Task: estimate the r²SCAN result for Cu2GeTe2Se (space group Cc).
Answer: V/N 25.0 Å³/atom

Q: What does r2SCAN+rVV10 give for orthorhombic K2Ag2GeS4 (space group Fddd)?
A: The V/N is 24.2 Å³/atom.
Measurements on K2Ag2GeS4 (C2/c) find a volume of 24.66 Å³/atom (diffraction).

Q: What does HSE06 give for tetragonal Na2ZnSiS4 (space group I-4)?
A: The V/N is 22.4 Å³/atom.

Q: What does r2SCAN+rVV10 give for rhombohedral Ni2InSbO6 (space group R3)?
A: The V/N is 10.9 Å³/atom.

Q: What does r²SCAN give for triclinic K3SiO3(NH2) (space group P-1)?
A: The V/N is 14.1 Å³/atom.

Q: What does r²SCAN give for Ba8Ti3Nb4O24 (space group P-3m1)?
A: The V/N is 13.8 Å³/atom.

Q: What does r²SCAN give for tetragonal Pt3PbP (space group P4/nmm)?
A: The V/N is 18.2 Å³/atom.

Task: estimate the HSE06+D3 result for rhombohedral Bi2Sn3Te6 (space group R-3m).
Answer: V/N 31.2 Å³/atom

Task: estimate the r²SCAN result for tetragonal TiMnSb (space group P4/nmm).
Answer: V/N 18.5 Å³/atom

Q: What does r2SCAN+U give for triclinic PbNi8Co3(PO4)8 (space group P1)?
A: The V/N is 11.4 Å³/atom.

Q: What does r²SCAN give for tetragonal TbPt2Be2 (space group P4/nmm)?
A: The V/N is 15.1 Å³/atom.

Q: What does r²SCAN give for monoclinic Cu2ZnSnSe2S2 (space group C2)?
A: The V/N is 21.4 Å³/atom.

Q: What does r²SCAN give for Ni6Pt5 (space group P1)?
A: The V/N is 13.0 Å³/atom.

Task: estimate the HSE06 result for rhombohedral Pb2TmSbO6 (space group R-3).
Answer: V/N 14.1 Å³/atom

Task: estimate the HSE06 result for monoclinic Sr2Cu2ThS5 (space group C2/m).
Answer: V/N 22.6 Å³/atom

Q: What does r²SCAN give for orthorhombic Mo12(CN)N8 (space group Imm2) (spin-unpolarized)?
A: The V/N is 10.8 Å³/atom.

Q: What does r²SCAN give for hexagonal Lu2Mn12P7 (space group P-6)?
A: The V/N is 13.7 Å³/atom.

Q: What does r2SCAN+rVV10 give for Bi8PtGe7Se20 (space group Cm)?
A: The V/N is 25.8 Å³/atom.

Q: What does r2SCAN+rVV10 give for Ga2Si2O7 (space group P21/c)?
A: The V/N is 10.8 Å³/atom.

Q: What does r2SCANh give for La24ScGa7O48 (space group Cm)?
A: The V/N is 15.8 Å³/atom.

Q: What does r2SCAN+rVV10 give for LiGeSbSe3 (space group Pmn21)?
A: The V/N is 22.9 Å³/atom.

Task: estimate the r²SCAN result for orthorhombic La3Pd2Cu9 (space group Immm).
Answer: V/N 17.2 Å³/atom

Q: What does r2SCAN+rVV10 give for rhombohedral Cd12Zn4Se15S (space group R3m)?
A: The V/N is 26.6 Å³/atom.

Task: estimate the r²SCAN result for tetragonal ordered Ni3Ge0.5Si0.5 (space group P4/mmm).
Answer: V/N 10.7 Å³/atom